Calculated properties

At the r²SCAN level, Na5Zr2F13 (C2/m, #12) shows a calculated smallest direct band-gap energy Eg,dir of 7.04 eV.
According to r²SCAN, Mn2O3 (C2/c, #15) has a calculated smallest direct band-gap energy Eg,dir of 0.65 eV. Experiment gives Mn2O3 (ζ, perovskite, P-1) a band gap of 0.45 eV (direct).
According to PBE0, KSc(SO4)2 (R-3m, #166) has a calculated smallest direct band-gap energy Eg,dir of 7.13 eV, a ρ of 2.34 g/cm^3 and an energy above the convex hull of competing phases of 32 meV per atom. In experiments on KSc(SO4)2 (monoclinic, KFe(SO4)2 type, C2/m), the density is 2.58 g/cm³ (X-ray density).
At the HSE06 level, BaSrSi2O6 (C2/c, #15) shows a calculated smallest direct band-gap energy Eg,dir of 6.48 eV.
According to HSE06, cubic perovskite KMnF3 (Pm-3m) has a calculated smallest direct band-gap energy Eg,dir of 5.20 eV, a ρ of 3.36 g/cm^3 and an energy above the convex hull of competing phases of -17 meV per atom. As measured, KMnF3 (Pm-3m) has a density of 3.42 g/cm³ (perovskite).
According to HSE06, NaMgAlP2 (P3m1, #156) has a calculated smallest direct band-gap energy Eg,dir of 2.24 eV, a ρ of 2.18 g/cm^3 and an energy above the convex hull of competing phases of 30 meV per atom.
According to r²SCAN, scheelite-type SrZnF4 has a calculated smallest direct band-gap energy Eg,dir of 5.92 eV.
According to r²SCAN+U, FeSbO4 (Pmn21, #31) has a calculated smallest direct band-gap energy Eg,dir of 0.76 eV.
According to HSEsol, AgAlSi2P4 (I-42m) has a calculated smallest direct band-gap energy Eg,dir of 1.36 eV and a ρ of 3.41 g/cm^3.
At the r²SCAN level, EuSO4 (P21/m, #11) shows a calculated smallest direct band-gap energy Eg,dir of 1.91 eV.
According to HSE06, TiSnF8 (P2/c, #13) has a calculated smallest direct band-gap energy Eg,dir of 6.47 eV.
At the r²SCAN level, Sr2BC2N2(CN) (P1, #1) shows a calculated smallest direct band-gap energy Eg,dir of 1.19 eV.
At the r²SCAN+rVV10 level, SnTe2S6 (R-3, #148) shows a calculated smallest direct band-gap energy Eg,dir of 1.78 eV.
According to r²SCAN, LuHfNbO6 (Pc, #7) has a calculated smallest direct band-gap energy Eg,dir of 3.80 eV.
According to HSE06, K2TlVSe4 (I-42m, #121) has a calculated smallest direct band-gap energy Eg,dir of 2.15 eV.
At the HSE06 level, Li3AlSe3 (Cm) shows a calculated smallest direct band-gap energy Eg,dir of 3.28 eV, a ρ of 3.15 g/cm^3 and an energy above the convex hull of competing phases of 37 meV per atom.
At the HSE06 level, BaBiF5 (P4/nmm, #129) shows a calculated smallest direct band-gap energy Eg,dir of 6.61 eV.
According to HSE06, BaCu2Te2 (Pnma, #62) has a calculated smallest direct band-gap energy Eg,dir of 1.28 eV.
According to HSE06, CuPt-ordered InAlP2 has a calculated smallest direct band-gap energy Eg,dir of 2.40 eV. Measurements on Al0.5In0.5P (alloy, F-43m) find a smallest direct gap of 2.69 eV (film, 5 K).
At the r²SCAN level, Hg4SO4 (C2/c) shows a calculated smallest direct band-gap energy Eg,dir of 1.49 eV.
According to HSE06, Cs2SnI4 (Cmce, #64) has a calculated smallest direct band-gap energy Eg,dir of 1.33 eV.
At the r²SCAN level, MnInCrS4 (Imma, #74) shows a calculated smallest direct band-gap energy Eg,dir of 1.44 eV.
According to HSE06, BaOsNbO6 (P312) has a calculated smallest direct band-gap energy Eg,dir of 2.74 eV.
According to r²SCANh, LiScS2 (R-3m) has a calculated smallest direct band-gap energy Eg,dir of 3.52 eV, a ρ of 2.70 g/cm^3 and an energy above the convex hull of competing phases of -85 meV per atom.